Computed values

As measured, Sc2O3 (Ia-3) has a volume of 11.92 Å³/atom (diffraction).
Task: estimate the r2SCAN+U result for orthorhombic Sc₂O₃ (Immm, no. 71) (non-spin-polarized).
Answer: cell volume per atom 12.5 A^3/atom

Task: estimate the HSE06 result for cubic InLiCs₂F₆ (Fm3̄m, no. 225).
Answer: cell volume per atom 16.8 A^3/atom

Task: estimate the PBE result for hexagonal TiC₂ (P6/mmm, no. 191).
Answer: cell volume per atom 7.9 A^3/atom

Task: estimate the r2SCAN+rVV10 result for monoclinic LaCN₂I (P2₁/m, no. 11).
Answer: cell volume per atom 19.9 A^3/atom

Task: estimate the r2SCAN result for Na3Li5F8 (F222).
Answer: cell volume per atom 9.6 A^3/atom

Task: estimate the r2SCAN result for Mg2Ni6B (Fm-3m).
Answer: cell volume per atom 11.2 A^3/atom

Q: What does r2SCAN+U+rVV10 give for TlFeO(OH)3 (P1)?
A: The cell volume per atom is 11.2 A^3/atom.

Q: What does r2SCAN give for orthorhombic MnNi₂Si (Pmmn, no. 59)?
A: The cell volume per atom is 11.3 A^3/atom.

Task: estimate the r2SCAN+rVV10 result for Cs2Si2S5 (I-42m).
Answer: cell volume per atom 33.3 A^3/atom

Q: What does r2SCAN give for monoclinic TiCrS₂ (P2₁/m, no. 11)?
A: The cell volume per atom is 15.5 A^3/atom.

Task: estimate the PBE result for Ce2Ti2Ge2N (I4/mmm).
Answer: cell volume per atom 19.2 A^3/atom

Task: estimate the HSEsol result for tetragonal CdLi₂GeSe₄ (I4̄, no. 82).
Answer: cell volume per atom 24.2 A^3/atom